DFT results

According to DFT-PBEsol, Al3 Ga1 O6 [#7] (-2% [010] uniaxial strain) has a volume of 8.5 Å³/atom. At the DFT-PBEsol level, wurtzite ZnTe [#186] (+1.2% (0001) biaxial strain) shows a volume of 28.4 Å³/atom. Experiment gives unstrained ZnTe (P63mc) a volume of 27.59 Å³/atom (diffraction). According to DFT (LDA), Rh1 Ta1 [#63] has a volume of 15.4 Å³/atom. According to DFT-HSE06, Na2 P1 Se4 Tl1 [#121] (under 4 GPa pressure) has a volume of 24.9 Å³/atom. According to PET-MAD-S 1.6 (machine-learned potential), Ge2 La2 N1 Sc2 [#139] has a volume of 22.0 Å³/atom. According to MACE-MPA-0 (machine-learned potential), Al3 Mn2 Ni1 [#123] has a volume of 12.9 Å³/atom. According to MACE-MPA-0 (machine-learned potential), Br2 Li4 N1 Na1 [#166] has a volume of 16.7 Å³/atom. According to r2SCAN+D4, Ba1 Mg1 [#123] has a volume of 41.6 Å³/atom. At the DFT-PBEsol level, InAl5P3N3 [P3m1] shows a volume of 15.9 Å³/atom. According to EAM (force field), MgPd5 [Cmmm] (at 1.5 GPa) has a volume of 15.4 Å³/atom. At the MACE-MPA-0 (machine-learned potential) level, Ge1 Sc2 Te1 [#194] shows a volume of 23.4 Å³/atom. According to DFT-PBEsol, Li1 V1 Zr1 [#129] (under 2.5 GPa pressure) has a volume of 17.3 Å³/atom. According to DFT (LDA), CsK2InCl6 [R3] has a volume of 31.6 Å³/atom. At the r2SCAN+D3(BJ)-ATM level, O1 Sc2 [#186] shows a volume of 15.4 Å³/atom. At the DFT-r2SCAN level, Ag1 Cu1 Ge1 Hg1 S4 [#82] shows a volume of 21.4 Å³/atom. According to PET-OMAD-S (machine-learned potential), Al1 N2 Sc1 [#47] has a volume of 9.8 Å³/atom. At the DFT (LDA) level, Ag1 Cu1 In2 S2 Se2 [#1] shows a volume of 23.4 Å³/atom. At the DFT-r2SCAN level, Be1 S3 Te3 Zn5 [#156] shows a volume of 23.0 Å³/atom. According to PET-OMAD-S (machine-learned potential), As2 In3 Sb1 [#36] has a volume of 30.3 Å³/atom. According to DFT-PBEsol, Al1 Au3 [#123] has a volume of 16.5 Å³/atom. According to DFT (LDA), Li1 Na1 S1 [#216] has a volume of 18.5 Å³/atom. According to rVV10, beta-AuSe (+0.5% [001] uniaxial strain) has a volume of 24.3 Å³/atom. When unstrained AuSe (C2/m) is measured, the volume is 23.02 Å³/atom (diffraction). At the PET-OMat-S (machine-learned potential) level, Hf3 In1 Ir6 Mg2 [#71] shows a volume of 16.6 Å³/atom. At the r2SCAN+rVV10 level, CuCoPd2As2 [P-4m2] shows a volume of 14.2 Å³/atom. At the DFT-PBEsol level, Au1 Sb1 Sr2 [#139] shows a volume of 29.4 Å³/atom. According to vdW-DF3-opt1, Cd1 Na2 Se4 Sn1 [#82] (remark: doubtful: it relaxed to a cell whose proportions differ from the given one's by over 8%) has a volume of 29.5 Å³/atom. At the r2SCAN+rVV10 level, Ba2 O6 Pb1 Zr1 [#87] shows a volume of 15.1 Å³/atom. At the DFT (LDA) level, As1 S1 Sc1 [#129] shows a volume of 17.4 Å³/atom. According to DFT-PBEsol, Lu1 O4 W1 [#65] has a volume of 12.4 Å³/atom. According to MACE-MPA-0 (machine-learned potential), Ge2 In2 O7 [#12] (under 12 GPa pressure) has a volume of 12.4 Å³/atom. When Ge2 In2 O7 (C2/m) at ambient pressure is measured, the volume is 12.73 Å³/atom (300 K, diffraction). According to DFT-PBEsol, Ge2 S3 Sr1 [#164] has a volume of 21.7 Å³/atom. At the DFT-PBEsol level, H1 Na1 Sn1 [#40] shows a volume of 21.0 Å³/atom.